Crystal	Space group	System	Method	Remark	Result	experiment
YZrB4 (10-12) surface	#191	-	r2SCAN meta-GGA	-	E_surf 2.37 J m⁻²	-
Mg2Ga2SeS4	P-3m1	-	first-order quasi-harmonic phonons in HSE06+D3 (with r2SCAN's k-mesh correction)	-	HSE06 volume at 300 K including vibrational effects 20.09 Å³ per atom; degree of cancellation of the positive part of the thermal expansion by negative-γ phonon modes at 300 K with the HSE06 hybrid functional 1 %	-
Zr2CuSb3	#115	-	r2SCAN meta-GGA	-	mean atomic volume 22.2 Å³ per atom	volume = 22.51 Å³/atom (diffraction)
NaNi2IO6 (10-17) surface	#146	-	r2SCAN+U	may be polar	E_surf 0.97 J m⁻²	-
kesterite-type CZGS	-	gap: G0W0, wavelength: 248, thickness: 500	r2SCAN+rVV10	-	calculated Kane energy at the minimum direct band gap 1.35 eV	-
monoclinic gadolinium(III) oxide	-	-	HSE06, on the structure from r2SCAN, of the electrons alone, at long wavelengths	-	double refraction 0.038; RI 2.014	refractive index = 2.04 (B-type, at 589 nm, only one index listed)
Ag2RuF6	#12	-	r2SCAN meta-GGA	-	calculated density 5.40 g cm⁻³; decomposition energy (negative if stable) -22 meV/atom; crystal binding energy relative to isolated atoms 3.59 eV per atom	-
ordered Mg0.5Hg1.5In	#187	-	r2SCAN meta-GGA	-	formation enthalpy -0.04 eV per atom	-
MgHgSn2P4	#82	-	HSE06+D3	-	mean atomic volume 24.1 Å³ per atom	-
Fe3Co5	#65	-	r2SCAN meta-GGA	-	calculated energy band gap 0.00 eV	-
BaPd3Sb2	#12	-	r2SCAN+rVV10	-	intermediate principal plasma energy normalized to the largest 0.50; total solar absorptance of a smooth, flat surface 45 %; visible light transmittance of a film 200 nm thick 0.00 %; −Re(ε)/Im(ε) at a wavelength of 555 nm 0.00; reflectance R at λ = 555 nm 40 %; 555 nm reflectivity contrast between light polarizations 8 points	-
ordered In0.75Al0.25N	#8	-	r2SCAN meta-GGA	-	calculated density 6.26 g cm⁻³; decomposition energy (negative if stable) 69 meV/atom; crystal binding energy relative to isolated atoms 4.16 eV per atom	-